Q: What does HSE give for PbLiNaGeCl6 (space group R3)?
A: The V/N is 28.7 Å³/atom.

Q: What does PET-MAD-S 1.6 (machine-learned potential) give for Cu2AgI2Br2 (space group P-42m) (2 + 2 superlattice)?
A: The V/N is 29.6 Å³/atom.

Task: estimate the Stillinger-Weber (force field) result for ordered Zn0.5Cd0.5Se (space group R3m) (2 + 2 superlattice).
Answer: V/N 25.1 Å³/atom

Q: What does PET-OMat-S (machine-learned potential) give for B2 NiMn (space group Pm-3m)?
A: The V/N is 12.4 Å³/atom.
As measured, it has a volume of 13.23 Å³/atom (diffraction).

Q: What does r²SCAN give for the Ti-Pt-Pd-Au compound TiPtPdAu (space group I-4m2)?
A: The V/N is 15.5 Å³/atom.

Q: What does GGA-PBEsol give for rock-salt ZrC (space group Fm-3m)?
A: The V/N is 12.7 Å³/atom.
When it is measured, the volume is 12.98 Å³/atom (298 K, diffraction).

Task: estimate the r²SCAN result for the Ba-Ag-Pd compound BaAg2Pd (space group Cmcm).
Answer: V/N 24.9 Å³/atom

Q: What does GGA-PBEsol give for ordered Cr5Sn0.5Ge0.5 (space group Cmmm) (1 + 1 superlattice)?
A: The V/N is 12.0 Å³/atom.